Calculated properties

compound	space group	case	theory	remark	result	measured
rock-salt InN	-	+2.25% [110]/[001] shear strain	r²SCAN+D3(BJ)	-	computed band gap 0.4 eV	unstrained InN (P63mc): band gap = 0.7 eV (300 K, direct)
Ti2S	P63/mmc	on the lattice of Ti2Se	PBEsol	-	lowest optical-branch frequency at the BZ center (negative for an imaginary mode) 100.7 cm⁻¹	-
Nb$_4$B$_2$SnGe	#187	-	PBEsol	-	atomic volume 15 Å³/atom	-
Cd$_2$GeSiAs$_4$	#82	-	PBEsol	-	E$_f$ -0.1 eV per atom	-
SrAg5	F-43m	-	vdW-DF	-	E$_f$ -0.2 eV per atom	-
PdCu2In	P4/mmm	-	PBEsol	-	θ$_D$ from elastic constants 298.3 K	-
Ti$_4$GaGeN$_2$	#187	-	HISS	-	N(E) within ~0.2 eV of E$_F$ 0.355 states/eV per atom	-
Tl$_2$TeSeO$_6$F$_2$	#6	-	r²SCAN+D3(BJ)	-	orientationally averaged electronic relative permittivity ε$_r$,∞ 3.872; n$_{avg}$ (long-wavelength limit, mean over directions) 1.968	-
Zn$_5$GaSn	#123	-	OFR2	-	N(E) within ~0.2 eV of E$_F$ 0.328 states/eV per atom	-
rutile HfO$_2$	-	-2% equibiaxial strain in (001)	HSE06	-	computed E$_g$^dir 5.763 eV	unstrained HfO2 (monoclinic, P21/c): smallest direct gap = 5.61 eV (powder, 300 K, diffuse reflectance)
HfSeTe	#156	1.5 GPa	rVV10	-	lowest optical-branch frequency at the BZ center (negative for an imaginary mode) 85.59 cm⁻¹	-
ordered NiAl$_{0.75}$In$_{1.25}$	#215	-	PBEsol	-	bulk modulus B$_0$ 104 GPa	-
Cu$_4$Ni$_2$Sn$_3$Sb$_3$	#155	-	PBEsol	-	E$_f$ -0.1 eV per atom	-
Rh$_4$SbAs$_3$Se$_4$	#146	-	HSE06	-	E$_f$ -0.8 eV per atom	-
CsTlSnCl$_5$Br	#44	-	HSE06	without LO-TO splitting	ω$_{max}$(Γ) 302 cm⁻¹	-
CaZnO$_2$	#141	-	SevenNet-0 (machine-learned potential)	-	E$_f$ -2.1 eV per atom	-